First-principles data

AlB2-type tantalum diboride / vdW-DF2 / volume: 9.6 Å³/atom; vs measured: volume 8.98 Å³/atom (diffraction)
PbBiO2Cl in Cmcm / r2SCAN / cohesive energy: 3.82 eV per atom
Zn2Mo3O8 (zinc molybdenum oxide) in P63mc / PBE+D3 / volume: 11.1 Å³/atom; vs measured: volume 11.06 Å³/atom (293 K, diffraction)
zinc-blende cadmium(II) telluride in F-43m / r2SCAN / volume: 35.3 Å³/atom; vs measured: volume 34.01 Å³/atom (diffraction)
Fe3P in I-4 / rVV10 / formation energy: -0.27 eV/atom; vs measured: formation enthalpy -40 kcal/mol (298 K)
NaIn(TeO3)2 in Pbca / RPBE / formation energy: -1.17 eV/atom
anglesite (PbSO4) in Pnma / SCAN / formation energy: -1.57 eV/atom; vs measured: formation enthalpy -918.4 kJ/mol (BaSO4 type, 298 K)
vacancy-ordered double perovskite cesium hexaiodotellurate, on the r2SCAN+rVV10 structure / G0W0@PBE / calculated least direct gap: 2.56 eV
L12 trinickel aluminide / r2SCAN+D4 / volume: 10.9 Å³/atom
CsCuZrS3 (cesium copper zirconium sulfide) in Cmcm / BLYP / formation energy: -1.33 eV/atom
BaCuSF in P4/nmm / rev-vdW-DF2 / volume: 18.8 Å³/atom
YCu2 in Imma / BLYP / volume: 19.4 Å³/atom; vs measured: volume 18.07 Å³/atom (diffraction)
Cs3Bi2I6Cl3 in P-3m1 / r2SCAN0 / volume: 43.1 Å³/atom
EuMg2Sb2 (europium magnesium antimonide) in P-3m1 / r2SCAN0 / volume: 29.7 Å³/atom; vs measured: volume 29.49 Å³/atom (diffraction)
Heusler Ru2HfSn in Fm-3m / PBEsol / calculated band gap: 0.00 eV
Pr3Ga3Ge2O10S3 in P-62c / PBEsol / lattice constant a: 10.054 Å / lattice constant c: 7.363 Å
L12 ErPt3 / vdW-DF3-opt2 / formation energy: -1.09 eV/atom; vs measured: formation enthalpy -370 kJ/mol (give or take 0.019, by direct synthesis calorimetry)
RbSc(SeO3)2 in P63mc / AM05 / calculated band gap: 4.24 eV; vs measured: optical gap 4.9 eV (298 K, UV-vis diffuse reflectance)
Cr5B3 (chromium boride) in I4/mcm / optB88-vdW / spin moment of Cr: 0.00 μB
NaCl-type strontia / rev-vdW-DF2 / volume: 17.1 Å³/atom; vs measured: volume 17.18 Å³/atom (diffraction)
cerium orthophosphate (CePO4) in P21/c / revPBE / elastic constant C33: 109 GPa / elastic constant C44: 41.9 GPa / elastic constant C66: 41.1 GPa
D022 VNi3 in I4/mmm / r2SCAN / cohesive energy: 4.88 eV per atom
zirconium trisulphide (ZrS3) in P21/m / HSE06+D3 (remark: the highest of several in any direction) / LO phonon at Γ: 557 cm⁻¹
cubic barium titanium oxide / PBE / volume: 13.0 Å³/atom; vs measured: volume 12.86 Å³/atom (diffraction)